Calculated properties

Al10NbW (space group P312)
functional: r²SCAN
remark: doubtful
electronic density of states near the Fermi level (within about 0.4 eV): 0.266 states/eV per atom

Zn3Cd3S5Se (space group P3m1)
functional: GGA-PBEsol
hole effective mass mh* harmonically averaged over directions: 0.372 m0

Al2Ga4P3As3 (space group P3m1), +0.5% uniaxial strain along [11-20]
functional: LDA
hole effective mass mh* harmonically averaged over directions: 0.216 m0

PtTa3Si4 (space group Pm)
functional: vdW-DF
electronic density of states near the Fermi level (within about 0.2 eV): 0.496 states/eV per atom

InScN2 (space group P4/mmm), +2% uniaxial strain along [001]
functional: GGA-PBE
volume per atom: 12.6 Å3/atom

Ga4TeSeS2 (space group P3m1)
functional: SevenNet-0+D3(BJ) (machine-learned potential)
polycrystalline shear modulus in the Voigt-Reuss-Hill approximation: 11.59 GPa
VRH-averaged elastic modulus E: 29.35 GPa
elastic stiffness constant C11: 53.61 GPa
elastic stiffness constant C12: 18.85 GPa
elastic stiffness constant C13: 7.82 GPa
elastic stiffness constant C33: 26.96 GPa

TiSTe, two-dimensional crystal, on the lattice of HfSTe
functional: HSE
remark: doubtful: the step to a band edge, which was taken from another method's bands, may not hold here
ionisation energy: 5.11 eV

ZnNa6Sb2 (space group C2/m)
functional: GGA-PBEsol
volume per atom: 27.8 Å3/atom

NaF2, two-dimensional crystal
functional: HSEsol
calculated band gap Eg: 0.00 eV

Pd3Co3Si2Ge (space group Pm)
functional: GGA-PBEsol
electronic density of states near the Fermi level (within about 0.2 eV): 0.800 states/eV per atom
degree of spin polarisation around EF: -45.03 %
highest spin moment of any atom: 1.053 μB

AlYBN3 (space group P3m1)
functional: GGA-PBEsol
volume per atom: 11.1 Å3/atom

NbZrSi4 (space group P2/c)
functional: GGA-PBEsol
avg. NN distance at the Nb site (10 neighbors): 2.745 Å

SnFe4Ge7 (space group Amm2), -1% biaxial strain in the (100) plane
functional: SevenNet-l3i5 (machine-learned potential)
total energy per atom referenced to zero strain: 1.706 meV atom⁻¹
half-trace of the in-plane stress tensor (compression negative): -1.821 GPa

SbAgF4 (space group R-3m)
functional: GGA-PBE
E_form: -1.79 eV atom⁻¹

A15 OsMo3 (space group Pm-3n), -2.4% biaxial strain in the (001) plane
functional: PET-OMat-S (machine-learned potential)
lowest zone-center optical phonon frequency (negative if imaginary): 103.8 1/cm

In5As4Sb (space group Cm)
functional: MACE-MPA-0 (machine-learned potential)
E_form: -0.21 eV atom⁻¹

hafnium(IV) silicate (HfSiO4) (space group F-43m), +1% biaxial strain in the (001) plane
functional: SevenNet-l3i5 (machine-learned potential)
volume per atom: 23.5 Å3/atom
experiment: unstrained HfSiO4 (I41/amd): volume = 10.73 Å³/atom (diffraction)

CdZnSeTe (space group Pmm2), +1% uniaxial strain along [010]
functional: PBE+D3(BJ)
average electron effective mass: 0.07 m0

Al3As2Sb (space group I-4m2)
functional: LDA
remark: without LO-TO splitting
highest optical phonon frequency at Γ: 375 1/cm

AlCrNbC (space group P-6m2), +2.4% biaxial strain in the (11-20) plane
functional: MS2
electronic density of states near the Fermi level (within about 0.2 eV): 0.597 states/eV per atom

palladium ditelluride (PdTe2), two-dimensional crystal, +1% biaxial strain in its plane
functional: GLLB-SC
remark: doubtful
hole effective mass mh* harmonically averaged over directions: 0.855 m0

GaSi3 (space group Fm-3m)
functional: PET-OMat-S (machine-learned potential)
volume per atom: 15.8 Å3/atom

Ga2Zn2Au (space group Ccc2), -0.5% biaxial strain in the (010) plane
functional: MACE-MPA-0 (machine-learned potential)
remark: doubtful: it relaxed to a cell whose proportions differ from the given one's by over 8%
total energy per atom referenced to zero strain: 0.207 meV atom⁻¹
half-trace of the in-plane stress tensor (compression negative): -0.368 GPa

HP3-silicon(IV) sulfide, +1.6% biaxial strain in the (001) plane, other dimensions held
functional: GGA-PBE
total energy per atom referenced to zero strain: 1.423 meV atom⁻¹
half-trace of the in-plane stress tensor (compression negative): 0.699 GPa